DFT results

crystal  symmetry  case  theory  remark  result  measured
Hg2TlAlCl4  Cm, no. 8  -  PBEsol  -  theoretical minimum direct band gap 1.257 eV  -
Mg8SeTe7  Fmm2  +1.5% biaxial strain in the (100) plane  WC  -  theoretical minimum direct band gap 2.025 eV  -
Ba3SrTa2O9  P6_3/m, no. 176  +0.8% biaxial strain in the (0001) plane  HSE06  -  theoretical minimum direct band gap 5.758 eV; strain energy E_s 0.707 meV atom⁻¹; average in-plane stress (σ_xx + σ_yy)/2 (tensile > 0) 1.390 GPa  -
BaCa3O4  Cmmm  at 4.5 GPa  PBEsol+D3  -  theoretical minimum direct band gap 2.640 eV  -
LiO2F  P4_2/ncm, no. 138  -  r2SCAN+D3(BJ)  -  theoretical minimum direct band gap 1.951 eV  -
Sb2S3  -  sheet, +1.6% uniaxial strain along a shortest lattice vector, other dimensions held  HSE06@PBE  -  theoretical minimum direct band gap 2.088 eV  -
Y3AlTe6  R-3, no. 148  at 4 GPa  HSE06  -  theoretical minimum direct band gap 1.596 eV  -
SrGaSiH  P3m1, no. 156  +1.2% biaxial strain in the (10-10) plane  evGW0@r2SCAN  -  theoretical minimum direct band gap 1.766 eV  -
Ca2CdH6  I4/mmm, no. 139  -  HSE06  -  theoretical minimum direct band gap 2.417 eV  -
Ag3AsS4  Pmn2_1, no. 31  +2.25% shear strain between [100] and [010]  HSE06  -  theoretical minimum direct band gap 1.715 eV; direction-averaged hole mass m_h (harmonic mean) 0.677 m0; strain energy E_s 0.479 meV atom⁻¹; shear stress 0.298 GPa  -
cinnabar-type HgSe  P3221  at 1 GPa  HSE06  -  theoretical minimum direct band gap 1.359 eV  HgSe (F-43m) at ambient pressure: band gap = 0.0 eV (zero-gap material)
LiLuRhSb  F-43m, no. 216  on the lattice of LiScRhSb  HISS  -  theoretical minimum direct band gap 1.530 eV; direction-averaged hole mass m_h (harmonic mean) 0.222 m0  -
KAg2AsCl6  R3, no. 146  on the lattice of KAg2SbCl6  HSE06  -  theoretical minimum direct band gap 4.057 eV  -
C5H5FIN  P2_1/m, no. 11  -  mBJ  -  theoretical minimum direct band gap 2.787 eV  -
ZrTe2O6  P-3m1, no. 164  -  DD-RSH-CAM  -  theoretical minimum direct band gap 6.035 eV  -
Bi2Ga2Te3S3  Pm  on the lattice of Bi2In2Te3S3  r2SCAN+D3(BJ)  -  theoretical minimum direct band gap 0.565 eV  -
HfZr3S3Se5  Cm, no. 8  -  HSE06+D3  -  theoretical minimum direct band gap 1.229 eV  -
PbCd3SeTe3  Pmm2  +1% biaxial strain in the (001) plane  B3LYP  -  theoretical minimum direct band gap 2.553 eV  -
CsH  Fm-3m, no. 225  on the lattice of RbH  GW (G0W0 from PBE)  -  theoretical minimum direct band gap 3.832 eV  -
MgHg3S4  R3m, no. 160  +3% biaxial strain in the (11-20) plane  HSE06  -  theoretical minimum direct band gap 0.762 eV  -
LaTaN2O  Fmmm, no. 69  +1.5% biaxial strain in the (100) plane  optB86b-vdW  -  theoretical minimum direct band gap 0.808 eV  unstrained LaTaN2O (alloy, Imma): band gap = 2.0 eV (optical measurement)
CO2  P4_2/mnm, no. 136  at 4 GPa  PBE0  -  theoretical minimum direct band gap 10.21 eV  -
2H-ScCuO2  P6_3/mmc, no. 194  -  r2SCAN+SOC  -  theoretical minimum direct band gap 2.614 eV  ScCuO2 (3-layer polytype, R-3m): optical gap = 3.88 eV (powder, UV-vis absorption spectra)
C20H8N2S4  P2_1, no. 4  -  HSE12  -  theoretical minimum direct band gap 2.620 eV; direction-averaged hole mass m_h (harmonic mean) 3.418 m0  -
Ga8P7Sb  I-42m, no. 121  on the lattice of Ga8As7Sb  HSE06  -  theoretical minimum direct band gap 1.397 eV  -
Mo2SnS2Se4  P3m1, no. 156  -  MN15-L  doubtful: the gap is so narrow that the bands may be crossed or inverted  theoretical minimum direct band gap 0.999 eV  -
wurtzite GaAs  P6_3mc, no. 186  +1.5% biaxial strain in the (11-20) plane  HSE06  -  theoretical minimum direct band gap 1.024 eV; direction-averaged hole mass m_h (harmonic mean) 0.144 m0; strain energy E_s 4.856 meV atom⁻¹; average in-plane stress (σ_xx + σ_yy)/2 (tensile > 0) 2.321 GPa  unstrained GaAs (F-43m): hole mass = 0.45 m_e (300 K); unstrained GaAs (cubic, F-43m): band gap = 1.42 eV (direct)
MgSc2GeO6  R3, no. 146  -  HSE06  -  theoretical minimum direct band gap 6.296 eV  -
Sc3GaAl3N7  R3m, no. 160  +2% uniaxial strain along [1-100], other dimensions held  HSE06  -  theoretical minimum direct band gap 3.107 eV  -
Ag2ZnSiS4  Pc, no. 7  -  HSE06  -  theoretical minimum direct band gap 3.083 eV; direction-averaged hole mass m_h (harmonic mean) 0.863 m0  optical gap = 3.28 eV
C10H2F4O2S  P-1, no. 2  at 2 GPa  LDA  -  theoretical minimum direct band gap 2.809 eV  -
PbTiAs2O8  C2/m  -  r2SCAN  -  theoretical minimum direct band gap 2.887 eV  -